Calculated properties

compound  space group  functional  elastic constant (C11) [GPa]  elastic constant (C12) [GPa]  elastic constant (C44) [GPa]  observed
Dy2Ti2O7  Fd-3m  r2SCAN  369  128  108  C11 355 GPa (cubic pyrochlore, single crystal, 1.3 K, ultrasonic pulse-echo), C12 122.1 GPa (single crystal, resonant ultrasound spectroscopy), C44 97.4 GPa (at room temperature, by resonant ultrasound spectroscopy, on a single crystal)